| formula | symmetry | case | measured | theory | remark | result |
|---|---|---|---|---|---|---|
| CaHgAs | C2/m | - | - | HSE | - | Voigt–Reuss–Hill shear modulus 23.39 GPa; Hill Young's modulus EH 60.55 GPa; Voigt-Reuss-Hill Poisson ratio ν_VRH 0.294; polycrystalline longitudinal sound velocity 3.445 km/s; polycrystalline shear wave velocity 1.861 km/s; ΘD (elastic) 209.1 K |
| Al2Ga3In2P7 | R3m | +0.75% uniaxial strain along [1-100] | - | MACE-MPA-0 (machine-learned potential) | - | volume 22.5 Å3/atom |
| CuMnSb2Y | I-4m2 | - | - | HSE | not the ground state; doubtful: it includes the strain energy of another functional's geometry | E_f -0.42 eV/atom |
| AsCoSc2 | Amm2 | +1.2% biaxial strain in the (010) plane | - | GGA-PBEsol | - | D(E) averaged from about 0.2 eV below to about 0.2 eV above EF 0.640 states/eV per atom; average band velocity magnitude at EF 2.019 10⁵ m/s; ΔE vs. the undeformed cell 2.244 meV atom⁻¹; avg. in-plane stress (+ = tension) 2.075 GPa |
| CoFe3Si4 | R3 | +3.6% biaxial strain in the (0001) plane, other dimensions held | - | r²SCAN | - | D(E) averaged from about 0.2 eV below to about 0.2 eV above EF 0.467 states/eV per atom; spin polarization around the Fermi energy -35.74 %; highest spin magnetic moment among all atomic sites 1.402 μ_B |
| CrAu2 | I4/mmm | - | - | r2SCAN+rVV10 | - | net spin moment 0.00 μB per atom |
| CaO6Pd2Sr | Amm2 | -1.6% uniaxial strain along [010] | - | HSE | - | computed band-gap energy 2.19 eV |
| F5ScSr | Immm | - | - | r²SCAN | doubtful | conduction-band effective mass 3.31 m_0 |
| InPd3Sc4 | R-3m | - | - | r2SCAN+rVV10 | - | E_f -0.82 eV/atom |
| Cd4S3Te | C2/m | - | - | PET-OMat-S (machine-learned potential) | - | E_f -0.43 eV/atom |
| Cu3Pt | Pmm2 | - | - | r²SCAN | - | reflectivity at 589 nm 61.73 %; refractive index at 589 nm 2.488; k (589 nm) 3.720; k (193 nm) 1.679 |
| 1T-titanium disulfide | P-3m1 | - | formation enthalpy -407 kJ/mol, or -1.406 eV/atom (powder, thermochemical tables of Kubaschewski et al.) | RPA@r2SCAN | - | E_f -1.50 eV/atom |
| MgCdZn2S4 | R3m | -1.5% biaxial strain in the (0001) plane | - | HSE | - | computed minimum direct energy gap 2.775 eV |
| gallium vanadate (GaVO4) | P2/c | - | - | PET-OMAD-S (machine-learned potential) | - | wavenumber of the lowest-lying optical phonon at the Brillouin zone centre (negative if imaginary) 112.9 1/cm |
| Ge2Mn6Sn4Y | P6/mmm | - | - | GGA-PBE | - | computed band gap on the k-point mesh, which may exceed the true gap (0 if below 0.1 eV) 0.00 eV |
| MgSnZn | P6_3/mmc | - | - | HSEsol | - | computed band-gap energy 0.00 eV |
| C22H4F8O2 | P-1 | at 4 GPa | C22H4F8O2 (P-1): a = 4.894, b = 5.627, c = 14.684 Å (single crystal, 296 K, single-crystal X-ray diffraction, on the paper's own axes) | r2SCAN+D3(BJ) | - | lattice parameter a 4.844 Å; unit-cell edge length b 4.881 Å; c lattice constant 14.11 Å; crystal density 2.309 g cm⁻³; nearest-neighbor distance averaged over all atoms 1.274 Å; minimum distance from H to its nearest neighbors 1.074 Å |
| CaGdSSe | P4mm | - | - | GGA-PBEsol | not the ground state | E_f -2.07 eV/atom |
| Mn3Pb | P4mm | - | - | MACE-MPA-0 (machine-learned potential) | doubtful | E_f 0.39 eV/atom |
| Pb2HfSe4 | I4/mmm | - | - | r²SCAN | doubtful | conduction-band effective mass 0.25 m_0 |
| B2Mo2Ta | P4/mbm | +1.6% biaxial strain in the (001) plane | - | r2SCAN+SOC | - | D(E) averaged from about 0.2 eV below to about 0.2 eV above EF 0.485 states/eV per atom; avg. in-plane stress (+ = tension) 9.356 GPa |
| Zr3InN2 | P63/mmc | at 12 GPa | - | PET-OMAD-S (machine-learned potential) | - | volume 14.3 Å3/atom |
| CS14 | R-3m | at 6 GPa | - | r2SCAN+D3(BJ) | - | ΔV/V0 -21.67 % |
| Cs2F4InK | Cm | - | - | WC | - | volume 23.9 Å3/atom |